rhombohedral Bi2Sb2Te3 in R-3m / r2SCAN+rVV10 / G-modulus: 22 GPa / tensile modulus: 53 GPa
AgInMo2O8 in C2 / HSE06 hybrid DFT / formation enthalpy: -1.62 eV/atom
orthorhombic cesium triborate(012) slab in P212121 / r2SCAN meta-GGA / E_surf: 0.50 J/m2
tetragonal Sc2O2Te in I4/mmm / r2SCAN meta-GGA / equilibrium crystal shape (ECS) elongation: 1 / area fraction of {001} facets in the Wulff shape: 20 %
orthorhombic VMnGa5(010) slab in Cmmm / r2SCAN meta-GGA / work function: 4.57 eV
orthorhombic Zr4BN2 in Cmmm / r2SCAN meta-GGA / formation enthalpy: -1.37 eV/atom
rhombohedral InGaAsP(11-20) slab in R3m / the study of adsorption in HSE06 (starting from r2SCAN+rVV10's structures) / hybrid-DFT (HSE06) adsorption energy for *O: 0.63 eV / hybrid-DFT (HSE06) adsorption energy for *S: -0.13 eV / HSE06 adsorption energy of O relative to that of S: 0.76 eV
ZrOsP in Pnma / OFR2 / atomic volume: 15.2 Å3/atom
trigonal Lu3SbSe2 in P-3m1 / HSE06 with spin-orbit coupling / computed E_g: 0.00 eV
Gd2Mo2O7 in Fd-3m / r2SCAN meta-GGA / incompressibility: 199 GPa [measured: bulk modulus = 151.8 GPa (powder, 295 K, synchrotron XRD in a diamond anvil cell)]
Ag8Cd4Si4TeS15 in Cm / r2SCANh / formation enthalpy: -0.57 eV/atom
trigonal Al35MoN36 in P3m1 / r2SCAN meta-GGA (remark: the magnetic order is undecided) / magnetic moment per atom: 0.01 μ_B/atom
rhombohedral HfBr in R-3m / r2SCAN meta-GGA / atomic volume: 25.1 Å3/atom
orthorhombic Ti2Sn3O10 in Cmm2 / HSE06 hybrid DFT / minimum vertical separation between the two lowest conduction bands near the CBM (HSE06, up to 5 eV): 0.25 eV
tetragonal AgHg2AlTe4 in I-42m / HSE06 hybrid DFT / computed direct band gap: 0.97 eV / computed band gap with SOC: 0.70 eV
tetragonal PdCd3 in I4/mmm / r2SCAN meta-GGA / formation enthalpy: -0.26 eV/atom